Calculated properties

Compound & Symmetry & System & Method & Remark & Result & measured \\
\hline
TaSe5 & Cmcm & -1% biaxial strain in the (100) plane & optB88-vdW & - & density of states within about 0.4 eV of the Fermi energy 0.365 states/eV per atom & - \\
MgPb4Se5 & R-3m & - & GFN1-xTB (tight binding) & - & volume 25 Å³ per atom & - \\
MgZrRuRh & P4/nmm & - & DFT (PBEsol) & - & volume 16 Å³ per atom & - \\
LiVRhTl & F$\bar{4}$3m & - & PET-OMat-S+D3(BJ) (machine-learned potential) & - & longitudinal sound speed in the polycrystalline material 4.292 km s⁻¹; aggregate shear-wave velocity V$_S$ 1.686 km s⁻¹; elastic Debye temperature θ$_D$ 232.0 K & - \\
HfMoN$_2$ & P4/mmm & - & DFT (PBEsol) & - & volume 11 Å³ per atom & - \\
Mn4NiCu5 & P3m1 & - & MACE-MPA-0 (machine-learned potential) & not the ground state & K$_0$ 88 GPa & - \\
LiYbAg2Sb2 & P-3m1 & -1.5% biaxial strain in the (0001) plane & r2SCAN meta-GGA & - & theoretical band gap E$_g$ 0.0 eV & - \\
Mn5Fe4Rh & P4/mmm & - & PBEsol+SOC & - & density of states within about 0.2 eV of the Fermi energy 1.122 states/eV per atom; max. atomic spin moment m$_s$ 2.623 μ_B; maximum magnitude of the site-projected orbital moment 0.033 μ_B & - \\
Fe$_7$Si$_2$O$_{12}$ & C2/c & - & DFT (PBEsol) & doubtful: two programs disagree under PBEsol & DOS spin polarization near E$_F$ -58.08 % & - \\
In$_4$MgS$_3$ & P2/c & - & r2SCAN meta-GGA & - & ΔE$_f$ -0.4 eV per atom & - \\
RbGaHf$_2$O$_6$ & P4/mmm & (110) plane strained biaxially by +3% & r2SCAN meta-GGA & doubtful: two programs disagree under PBEsol & E$_{strain}$ 24.51 meV per atom & - \\
InBi (indium bismuthide) & P4/nmm & (110) plane strained biaxially by +1.6% & WC & - & theoretical band gap E$_g$ 0.0 eV & - \\
TiAlN2 & Pmma & - & HSE06 hybrid DFT & doubtful: it includes the strain energy of another functional's geometry & ΔE vs. P3m1 order -47.20 meV per atom & - \\
CoPt7 & I4/mmm & +1.6% biaxial strain in the (001) plane, other dimensions held & SOGGA & - & magnetization M 0.5 Bohr magnetons per atom & - \\
In$_7$P$_2$As$_3$Sb$_2$ & R3m & under uniaxial strain of +1% in the [0001] direction & HSE06 hybrid DFT & - & theoretical band gap E$_g$ 0.0 eV & - \\
ordered GaTe$_{0.5}$S$_{0.5}$ & P$\bar{3}$m1 & P$\bar{3}$m1 site ordering, fraction of unlike pairs = 17% & DFT-LDA & - & ΔE$_f$ -0.4 eV per atom & - \\
Sc$_4$Ir$_2$Zn & R$\bar{3}$m & - & r2SCAN meta-GGA & - & theoretical band gap E$_g$ 0.0 eV & - \\
ordered Al$_{0.25}$Ga$_{0.75}$N & Amm2 & keeping the AlIn$_3$N$_4$ lattice & TPSSh & - & theoretical band gap E$_g$ 1.5 eV & Al0.25Ga0.75N (alloy, P63mc): band gap 3.95 eV (film, 106 nm, 300 K, spectroscopic ellipsometry) \\
Co$_3$Pt$_4$Cu$_5$ & P3m1 & - & r2SCAN meta-GGA & - & elastic stiffness coefficient c$_{13}$ 123.1 GPa; elastic stiffness coefficient c$_{33}$ 304.6 GPa; elastic stiffness coefficient c$_{44}$ 38.91 GPa; max. atomic spin moment m$_s$ 2.097 μ_B; Hill-averaged Poisson ratio 0.346; longitudinal sound speed in the polycrystalline material 4.675 km s⁻¹ & - \\
AgCoIn2Ni2 & #38 & - & DFT (PBEsol) & - & volume 17 Å³ per atom & - \\
CaZnGe$_2$O$_6$ & R$\bar{3}$ & - & r2SCAN meta-GGA & - & elastic stiffness coefficient c$_{33}$ 181.8 GPa; elastic stiffness coefficient c$_{44}$ 32.29 GPa; Hill-averaged Poisson ratio 0.284; longitudinal sound speed in the polycrystalline material 6.641 km s⁻¹; aggregate shear-wave velocity V$_S$ 3.649 km s⁻¹; elastic Debye temperature θ$_D$ 523.8 K & - \\
InAl4P4As & Imm2 & - & SevenNet-l3i5 (machine-learned potential) & without LO-TO splitting & top zone-centre optical mode 416 1/cm & - \\
Ta$_2$Cd & I4/mmm & - & PET-OMat-S (machine-learned potential) & - & volume 19 Å³ per atom & - \\
Al$_2$CuInO$_5$ & P3m1 & - & HSE06 hybrid DFT & - & theoretical band gap E$_g$ 0.0 eV & - \\
Bi2RuAlO6 & R-3 & +1.5% biaxial strain in the (0001) plane & HSEsol & - & magnetization M 0.1 Bohr magnetons per atom & - \\
beta-oxygen (O) & - & (0001) plane strained biaxially by +1% & rVV10 & - & magnetization M 1.0 Bohr magnetons per atom & - \\
V$_2$Cr$_3$Fe & R$\bar{3}$m & - & DFT (PBEsol) & - & theoretical band gap E$_g$ 0.0 eV & - \\
Cd$_2$Ga$_2$Sn$_3$ & P1 & - & DFT (PBEsol) & - & volume 24 Å³ per atom & - \\
Mo$_3$Co$_2$Cu$_3$ & R32 & - & r2SCAN meta-GGA & doubtful: a missing or small moment may come from starting with too little spin, or none & ΔE$_f$ 0.4 eV per atom & - \\
Mn$_2$Ir$_3$Ge & P6$_3$/mmc & - & PET-OMat-S (machine-learned potential) & not the ground state & lowest Γ-point phonon frequency excluding acoustic modes (imaginary reported as negative) -69.52 1/cm & - \\
CsNbCl$_6$ (cesium hexachloroniobate(V)) & R$\bar{3}$m & - & HSE06 hybrid DFT & - & calculated density 2.671 g/cc; mean distance to the closest neighbouring atom 2.553 Å; a-axis lattice constant 7.017 Å; c lattice constant 19.18 Å; average nearest-neighbor distance at the 6-coordinate Nb site 2.351 Å & - \\
Sr2PdPt5Al4 & Cmmm & - & HSEsol & doubtful & density of states within about 0.4 eV of the Fermi energy 0.198 states/eV per atom & - \\